At the SevenNet-0 (machine-learned potential) level, Gd$_{3}$ZnC (Pm-3m, No. 221) shows a G$_{Hill}$ of 33.91 GPa, an isotropic Young's modulus in the Voigt–Reuss–Hill (VRH) scheme of 88.48 GPa, an elastic modulus C$_{11}$ of 150.9 GPa, an elastic modulus C$_{12}$ of 37.82 GPa, an elastic modulus C$_{44}$ of 23.77 GPa and a Poisson's ratio (Voigt–Reuss–Hill average) of 0.305.
According to MACE-MPA-0 (machine-learned potential), Cd$_{2}$HfSnO$_{6}$ (P4/m, No. 83) has a G$_{Hill}$ of 74.68 GPa, an isotropic Young's modulus in the Voigt–Reuss–Hill (VRH) scheme of 195.4 GPa, an elastic modulus C$_{11}$ of 229.2 GPa, an elastic modulus C$_{12}$ of 125.8 GPa, an elastic modulus C$_{13}$ of 113.4 GPa and an elastic modulus C$_{33}$ of 399.0 GPa.
According to PET-MAD-S 1.6 (machine-learned potential), YScIn$_{2}$N$_{4}$ (Pmmm, No. 47) has a G$_{Hill}$ of 114.6 GPa, an isotropic Young's modulus in the Voigt–Reuss–Hill (VRH) scheme of 285.0 GPa, a Poisson's ratio (Voigt–Reuss–Hill average) of 0.244, a longitudinal acoustic velocity (polycrystalline average) of 7.061 km s⁻¹, a speed of sound (shear waves, polycrystal) of 4.110 km s⁻¹ and a θ$_{D}$^el of 579.7 K.
According to rigid-ion Morse (force field), Li$_{8}$TiO$_{6}$ (P6$_{3}$cm, No. 185) has a G$_{Hill}$ of 37.62 GPa, an isotropic Young's modulus in the Voigt–Reuss–Hill (VRH) scheme of 100.6 GPa, an elastic modulus C$_{11}$ of 145.0 GPa, an elastic modulus C$_{12}$ of 82.94 GPa, an elastic modulus C$_{13}$ of 75.35 GPa and an elastic modulus C$_{33}$ of 173.2 GPa.
At the PET-OMAD-S (machine-learned potential) level, HfMoN$_{2}$ (P4/mmm, No. 123) shows a G$_{Hill}$ of 136.9 GPa, an isotropic Young's modulus in the Voigt–Reuss–Hill (VRH) scheme of 359.6 GPa, an elastic modulus C$_{11}$ of 487.4 GPa, an elastic modulus C$_{12}$ of 311.0 GPa, an elastic modulus C$_{13}$ of 159.6 GPa and an elastic modulus C$_{33}$ of 657.2 GPa.
According to SevenNet-l3i5 (machine-learned potential), Cd$_{4}$SnSiO$_{8}$ (F-43m, No. 216) has a G$_{Hill}$ of 32.48 GPa, an isotropic Young's modulus in the Voigt–Reuss–Hill (VRH) scheme of 90.05 GPa, an elastic modulus C$_{11}$ of 167.6 GPa, an elastic modulus C$_{12}$ of 113.9 GPa, an elastic modulus C$_{44}$ of 36.89 GPa and a Poisson's ratio (Voigt–Reuss–Hill average) of 0.386.
According to MACE-MPA-0 (machine-learned potential), ordered Al$_{0.75}$In$_{0.25}$ (Pm-3m, No. 221) has a G$_{Hill}$ of 14.90 GPa, an isotropic Young's modulus in the Voigt–Reuss–Hill (VRH) scheme of 40.92 GPa, an elastic modulus C$_{11}$ of 74.47 GPa, an elastic modulus C$_{12}$ of 43.27 GPa, an elastic modulus C$_{44}$ of 14.45 GPa and a Poisson's ratio (Voigt–Reuss–Hill average) of 0.373.
According to GFN1-xTB (tight binding), Ti (Fm-3m) has a G$_{Hill}$ of 63.17 GPa, an isotropic Young's modulus in the Voigt–Reuss–Hill (VRH) scheme of 166.9 GPa, an elastic modulus C$_{11}$ of 226.3 GPa, an elastic modulus C$_{12}$ of 119.5 GPa and an elastic modulus C$_{44}$ of 70.66 GPa. In the lab, Ti (P63/mmc) shows a Young's modulus of 107 GPa (>99% pure). In the lab, Ti (phase not stated) shows a shear modulus of 44 GPa (298 K, from measured Young's modulus and Poisson's ratio, impulse excitation).
At the PET-MAD-S 1.6 (machine-learned potential) level, KWN$_{2}$F (P4/mmm, No. 123) shows a G$_{Hill}$ of 110.4 GPa, an isotropic Young's modulus in the Voigt–Reuss–Hill (VRH) scheme of 268.4 GPa, an elastic modulus C$_{11}$ of 505.0 GPa, an elastic modulus C$_{12}$ of 73.45 GPa, an elastic modulus C$_{13}$ of 32.89 GPa and an elastic modulus C$_{33}$ of 233.0 GPa.
According to rev-vdW-DF2, BeCl$_{2}$ (P-3m1, No. 164) has a G$_{Hill}$ of 16.03 GPa, an isotropic Young's modulus in the Voigt–Reuss–Hill (VRH) scheme of 41.78 GPa, a relative total energy (Ibam phase taken as zero) of 228.2 meV/atom and a Poisson's ratio (Voigt–Reuss–Hill average) of 0.303.
At the SevenNet-l3i5 (machine-learned potential) level, Rh$_{3}$Ge$_{2}$Se$_{2}$ (R-3m, No. 166) shows a G$_{Hill}$ of 29.98 GPa, an isotropic Young's modulus in the Voigt–Reuss–Hill (VRH) scheme of 79.53 GPa, an elastic modulus C$_{11}$ of 104.6 GPa, an elastic modulus C$_{12}$ of 54.88 GPa, an elastic modulus C$_{13}$ of 40.29 GPa and an elastic modulus C$_{33}$ of 235.8 GPa.
According to PET-OMat-S (machine-learned potential), CdNiTe$_{2}$ (R-3m, No. 166) has a G$_{Hill}$ of 22.10 GPa, an isotropic Young's modulus in the Voigt–Reuss–Hill (VRH) scheme of 58.53 GPa, an elastic modulus C$_{11}$ of 93.31 GPa, an elastic modulus C$_{12}$ of 30.15 GPa, an elastic modulus C$_{13}$ of 44.36 GPa and an elastic modulus C$_{33}$ of 75.42 GPa.
At the PET-OMat-S (machine-learned potential) level, PbGe$_{4}$SiN$_{8}$ (C2/m, No. 12) shows a G$_{Hill}$ of 131.2 GPa and an isotropic Young's modulus in the Voigt–Reuss–Hill (VRH) scheme of 317.2 GPa.
According to SevenNet-l3i5 (machine-learned potential), Sn$_{2}$Si$_{3}$C$_{2}$Ge$_{3}$ (R3m, No. 160) (remark: doubtful: it relaxed to a cell whose proportions differ from the given one's by over 8%) has a G$_{Hill}$ of 15.24 GPa, an isotropic Young's modulus in the Voigt–Reuss–Hill (VRH) scheme of 42.42 GPa, an elastic modulus C$_{11}$ of 74.75 GPa, an elastic modulus C$_{12}$ of 43.96 GPa, an elastic modulus C$_{13}$ of 74.15 GPa and an elastic modulus C$_{33}$ of 140.4 GPa.
At the SevenNet-l3i5 (machine-learned potential) level, ordered SnS$_{0.5}$Se$_{0.5}$ (P4/mmm, No. 123) (keeping the Cd$_{2}$SSe lattice) shows a G$_{Hill}$ of 18.80 GPa, an isotropic Young's modulus in the Voigt–Reuss–Hill (VRH) scheme of 52.90 GPa, an elastic modulus C$_{11}$ of 124.6 GPa, an elastic modulus C$_{12}$ of 121.6 GPa, an elastic modulus C$_{13}$ of 38.35 GPa and an elastic modulus C$_{33}$ of 211.4 GPa.
According to PET-OMat-S (machine-learned potential), InGaNSb (R3m, No. 160) has a G$_{Hill}$ of 21.14 GPa, an isotropic Young's modulus in the Voigt–Reuss–Hill (VRH) scheme of 56.69 GPa, an elastic modulus C$_{11}$ of 89.20 GPa, an elastic modulus C$_{12}$ of 50.08 GPa, an elastic modulus C$_{13}$ of 36.44 GPa and an elastic modulus C$_{33}$ of 110.8 GPa.
According to PET-OMat-S (machine-learned potential), W$_{2}$Cr$_{5}$N$_{7}$ (P-6m2, No. 187) has a G$_{Hill}$ of 160.6 GPa, an isotropic Young's modulus in the Voigt–Reuss–Hill (VRH) scheme of 401.8 GPa, an elastic modulus C$_{11}$ of 511.0 GPa, an elastic modulus C$_{12}$ of 133.8 GPa, an elastic modulus C$_{13}$ of 108.2 GPa and an elastic modulus C$_{33}$ of 718.6 GPa.
According to MACE-MPA-0 (machine-learned potential), ordered HfS$_{1.5}$Te$_{0.5}$ (Ima2, No. 46) has a G$_{Hill}$ of 22.09 GPa, an isotropic Young's modulus in the Voigt–Reuss–Hill (VRH) scheme of 55.06 GPa, a Poisson's ratio (Voigt–Reuss–Hill average) of 0.246, a longitudinal acoustic velocity (polycrystalline average) of 3.218 km s⁻¹, a speed of sound (shear waves, polycrystal) of 1.867 km s⁻¹ and a θ$_{D}$^el of 210.0 K.
According to LDA, chalcopyrite AgGaSe$_{2}$ has a G$_{Hill}$ of 20.45 GPa, an isotropic Young's modulus in the Voigt–Reuss–Hill (VRH) scheme of 55.66 GPa, an elastic modulus C$_{11}$ of 86.88 GPa, an elastic modulus C$_{12}$ of 59.88 GPa and an elastic modulus C$_{13}$ of 57.48 GPa. In experiments on it, the C11 is 80.1 GPa (inelastic neutron scattering), the C12 is 51.6 GPa (inelastic neutron scattering) and the C13 is 52.6 GPa (inelastic neutron scattering).
At the PET-MAD-S 1.6 (machine-learned potential) level, Nb$_{4}$C$_{3}$N (Pm-3m, No. 221) shows a G$_{Hill}$ of 115.0 GPa, an isotropic Young's modulus in the Voigt–Reuss–Hill (VRH) scheme of 298.0 GPa, an elastic modulus C$_{11}$ of 528.3 GPa, an elastic modulus C$_{12}$ of 101.2 GPa and an elastic modulus C$_{44}$ of 73.97 GPa.
At the PET-OMat-S (machine-learned potential) level, Pb7SeTe6 (C2/m) shows a G$_{Hill}$ of 17.64 GPa and an isotropic Young's modulus in the Voigt–Reuss–Hill (VRH) scheme of 45.59 GPa.
According to SevenNet-0 (machine-learned potential), BaAl$_{2}$ZrO$_{6}$ (P4/mmm, No. 123) has a G$_{Hill}$ of 94.95 GPa, an isotropic Young's modulus in the Voigt–Reuss–Hill (VRH) scheme of 245.9 GPa, an elastic modulus C$_{11}$ of 303.7 GPa, an elastic modulus C$_{12}$ of 179.5 GPa, an elastic modulus C$_{13}$ of 128.6 GPa and an elastic modulus C$_{33}$ of 318.4 GPa.
According to SCAN, diamond cubic Si has a G$_{Hill}$ of 69.90 GPa, an isotropic Young's modulus in the Voigt–Reuss–Hill (VRH) scheme of 169.0 GPa, an elastic modulus C$_{11}$ of 167.7 GPa, an elastic modulus C$_{12}$ of 61.38 GPa and an elastic modulus C$_{44}$ of 83.98 GPa. In experiments on it, the shear modulus is 64.1 GPa, the Young's modulus is 163 GPa, the C11 is 166 GPa (diamond, single crystal, pure), the C12 is 63 GPa (single crystal) and the C44 is 79 GPa (298 K).
At the PET-OMat-S+D3(BJ) (machine-learned potential) level, alpha-cristobalite SiO$_{2}$ shows a G$_{Hill}$ of 31.47 GPa, an isotropic Young's modulus in the Voigt–Reuss–Hill (VRH) scheme of 57.99 GPa, an elastic modulus C$_{11}$ of 42.03 GPa, an elastic modulus C$_{12}$ of 22.16 GPa, an elastic modulus C$_{13}$ of -4.43 GPa and an elastic modulus C$_{33}$ of 43.39 GPa. Experiment gives it a shear modulus of 39.1 GPa (Hill average of Brillouin-scattering elastic constants), a Young's modulus of 65.2 GPa (low cristobalite), a C11 of 59.4 GPa (Brillouin scattering), a C12 of 3.8 GPa (single crystal, Brillouin scattering), a C13 of -4.4 GPa (single crystal, Brillouin scattering) and a C33 of 42.4 GPa (single crystal, Brillouin scattering).
At the PET-OMat-S (machine-learned potential) level, MnZnS$_{2}$ (P-3m1, No. 164) (remark: not the ground state) shows a G$_{Hill}$ of 15.20 GPa, an isotropic Young's modulus in the Voigt–Reuss–Hill (VRH) scheme of 42.81 GPa, an elastic modulus C$_{11}$ of 119.2 GPa, an elastic modulus C$_{12}$ of 65.55 GPa, an elastic modulus C$_{13}$ of 46.14 GPa and an elastic modulus C$_{33}$ of 144.1 GPa.
According to PET-OMat-S (machine-learned potential), zincblende Si$_{0.5}$Ge$_{0.5}$ has a G$_{Hill}$ of 53.24 GPa, an isotropic Young's modulus in the Voigt–Reuss–Hill (VRH) scheme of 128.3 GPa and a relative total energy (Cm phase taken as zero) of 8.08 meV/atom.
At the MACE-MPA-0 (machine-learned potential) level, Bi4SbO4I (C2/m) shows a G$_{Hill}$ of 26.08 GPa and an isotropic Young's modulus in the Voigt–Reuss–Hill (VRH) scheme of 66.55 GPa.
At the MACE-MPA-0 (machine-learned potential) level, Bi$_{2}$FeAlO$_{6}$ (R3, No. 146) shows a G$_{Hill}$ of 48.38 GPa, an isotropic Young's modulus in the Voigt–Reuss–Hill (VRH) scheme of 125.8 GPa, an elastic modulus C$_{11}$ of 220.6 GPa, an elastic modulus C$_{12}$ of 106.3 GPa, an elastic modulus C$_{13}$ of 38.16 GPa and an elastic modulus C$_{33}$ of 164.8 GPa.
According to GGA-PBE, Li2AgF3 (P63/mcm) has a G$_{Hill}$ of 12.00 GPa, an isotropic Young's modulus in the Voigt–Reuss–Hill (VRH) scheme of 33.63 GPa, a relative total energy (P-3m1 phase taken as zero) of 48.65 meV/atom and a Poisson's ratio (Voigt–Reuss–Hill average) of 0.402.
According to LDA, wurtzite GaAs has a G$_{Hill}$ of 44.33 GPa and an isotropic Young's modulus in the Voigt–Reuss–Hill (VRH) scheme of 110.7 GPa. In the lab, GaAs (F-43m) shows a Young's modulus of 119 GPa (single crystal). In the lab, GaAs (phase not stated) shows a shear modulus of 46.6 GPa (isotropic average).
At the PET-OMat-S (machine-learned potential) level, Ti$_{2}$NP (R-3m, No. 166) shows a G$_{Hill}$ of 103.3 GPa, an isotropic Young's modulus in the Voigt–Reuss–Hill (VRH) scheme of 262.7 GPa, an elastic modulus C$_{11}$ of 304.2 GPa, an elastic modulus C$_{12}$ of 110.5 GPa, an elastic modulus C$_{13}$ of 145.7 GPa and an elastic modulus C$_{33}$ of 313.4 GPa.
At the PET-OMAD-S (machine-learned potential) level, NaLiSc2Te4 (P4/mmm) shows a G$_{Hill}$ of 28.26 GPa, an isotropic Young's modulus in the Voigt–Reuss–Hill (VRH) scheme of 71.33 GPa, an elastic modulus C$_{11}$ of 103.5 GPa, an elastic modulus C$_{12}$ of 15.45 GPa, an elastic modulus C$_{13}$ of 19.31 GPa and an elastic modulus C$_{33}$ of 139.0 GPa.